Simulation summary

PET-OMat-S (machine-learned potential) run on PtCu2Ga2 (space group R3m) finished: lowest Γ-point phonon frequency excluding acoustic modes (imaginary reported as negative) = 44.57 cm⁻¹
DFT-PBEsol run on CoMnNi6 (space group P4/mmm), +1% [001] uniaxial strain finished: average transverse strain = -0.362 %
DFT-PBE run on Pb2GeSi (space group R3m) finished: c33 = 76.57 GPa, c44 = 20.04 GPa
DFT-HSE06 run on C2PdRb2 (space group P-3m1) finished: calculated bandgap = 2.4 eV [lab value: optical gap = 2.77 eV (at the absorption edge's inflection point, at an unstated temperature, by diffuse reflectance, on a powder)]